Computed values

BLYP predicts that Bi2Mo3O12 in P21/c (remark: it relaxed far from the starting structure; of the electrons alone, at long wavelengths) has a n of 2.17 and a birefringence Δn of 0.122.
GGA-PBE predicts that trichromium dicarbide (Cr3C2) in Pnma, No. 62 has an aggregate shear modulus of 171 GPa, an orientation-averaged Young's modulus of 436 GPa, a Poisson's ratio of a randomly oriented polycrystal of 0.274, an elastic tensor component C11 of 486 GPa, an elastic tensor component C12 of 220 GPa and an elastic tensor component C13 of 232 GPa. In experiments on Cr3C2 (Pnma), the shear modulus is 182 GPa (polycrystal, ultrasonic interferometry), the Young's modulus is 370 GPa (orthorhombic) and the Poisson's ratio is 0.22 (orthorhombic).
HSE06 with spin-orbit coupling gives barium magnesium tantalum oxide (Ba3MgTa2O9) in P-3m1, No. 164 (single point on the r2SCAN geometry) a computed E_g (direct) of 4.94 eV.
r²SCAN gives dolomite calcium magnesium dicarbonate a static dielectric constant of 7.5. As measured, it has a static permittivity of 8 (dolomite).